| compound | space group | functional | V/N [Å³ per atom] | lab value |
|---|---|---|---|---|
| CaCl2-type CaBr<sub>2</sub> | Pnnm, No. 58 | PET-OMat-S (machine-learned potential) | 34.4 | volume 32.74 Å³/atom (diffraction) |